Computed values

* Na2Nb3Tc3Te6 (Pm): r2SCAN+rVV10 enthalpy of formation -0.61 eV atom⁻¹
* RhAl3 (Pm-3m): DFT (PBE) enthalpy of formation -0.48 eV atom⁻¹
* NaYbS2 (R-3m): DFT (r2SCAN) enthalpy of formation -1.90 eV atom⁻¹
* GeO₂ (F222): DFT (PBE) enthalpy of formation -1.48 eV atom⁻¹; vs expt.: GeO2 (P3121): formation enthalpy = -550 kJ/mol (298 K, thermochemical tables)
* Mg₂Co₃O₈ (P1̄): r2SCAN+U enthalpy of formation -1.58 eV atom⁻¹
* CsAuBr2Cl (I4/mmm): r2SCAN+rVV10 enthalpy of formation -1.13 eV atom⁻¹
* NiMo₂O₇ (C2/c): DFT (r2SCAN) enthalpy of formation -1.92 eV atom⁻¹
* Na₅Li₃Fe₂O₁₀ (P1̄): r2SCAN+U enthalpy of formation -1.53 eV atom⁻¹
* Rb₂NbOCl₅ (I4mm): r2SCANh enthalpy of formation -2.11 eV atom⁻¹
* MnCrWO₆ (P4₂nm): r2SCAN+U enthalpy of formation -2.19 eV atom⁻¹
* AlPO₄ (Cm): DFT (PBE) enthalpy of formation -2.59 eV atom⁻¹; vs expt.: AlPO4 (phase not stated): formation enthalpy = -1733.8 kJ/mol (single crystal, 298 K)
* NaNiSe₂ (R3̄m): r2SCAN+rVV10 enthalpy of formation -0.66 eV atom⁻¹